First-principles data

chromium monoarsenide in P6_3/mmc, No. 194 was studied in DFT-PBE, where its cell volume per atom equals 16 A^3/atom. In experiments on CrAs (Pnma), the volume is 15.57 Å³/atom (diffraction).

CsMoF3 in Pm-3m was studied in DFT-PBEsol, where its cell volume per atom equals 16 A^3/atom.